Calculated properties

PBEsol+DMFT at 600 K, paramagnetic gives LiMnTiBr₆ [P312, no. 149] (double counting: following, kelvin: 600) a DMFT band gap in the paramagnetic phase of 0.8 eV, a largest long-time local moment (z component, paramagnetic DMFT) of 4.9 μB and a largest DMFT instantaneous on-site magnetic moment (z component) of 4.87 μB.
HSE06 gives NaMoO₂(IO₄) [P2₁2₁2, no. 18] a calculated energy gap of 4.49 eV.
Experimentally, Ca3Cu2O4Cl2 (I4/mmm) has a band gap of 1.4 eV (single crystal, 77 K, scanning tunnelling spectroscopy). r2SCAN gives Ca₃Cu₂O₄Cl₂ [I4/mmm, no. 139] a calculated energy gap of 0.50 eV.
Experimentally, FePd (alloy, Fm-3m) has a saturation moment per atom of 1.685 μB (magnetic induction). r2SCAN predicts that iron palladium [P4/nmm, no. 129] has a net spin moment of 1.70 μ_B/atom.
r2SCAN predicts that MgV2H7 [I4/mmm] (no spin) has a ΔHf of -0.14 eV/atom.
HSE06 gives Rb₂TlLuF₆ [P1, no. 1] a net spin moment of 0.00 μ_B/atom.
PBE gives B2 TmMg [Pm3̄m, no. 221] a shear modulus μ of 22 GPa and a Young's modulus of elasticity of 57 GPa.
Experiment gives Mo2S3 (P21/m) a formation enthalpy of -407.1 kJ/mol, or -0.8439 eV/atom (monoclinic, 298 K). r2SCAN+rVV10 gives Mo2S3 [P21/m] a ΔHf of -0.84 eV/atom.